Calculated properties

formula & symmetry & theory & remark & result & measured \\
\hline
Sr2InGe2 & P4/mbm & linear response in PBEsol & - & electron-phonon coupling λ 0.94 & - \\
Cd2P2Se6 & R-3 & r2SCAN+rVV10 & or more & hole mass in the heaviest direction 50 mₑ & - \\
LiTc2B2 & P4/mbm & a learned potential, which relaxed it where DFT didn't & - & volume, as a learned potential alone relaxes it 9.67 Å³ per atom; formation energy, as a learned potential alone relaxes it -0.349 eV per atom; energy above rivals, as a learned potential alone relaxes it -40 meV per atom & - \\
tantalum trisulfide (TaS$_3$) & P2$_1$/m & r2SCAN+rVV10 & - & volume 18.7 Å³/atom & TaS3 (C2/m): volume 19.46 Å³/atom (293 K, diffraction) \\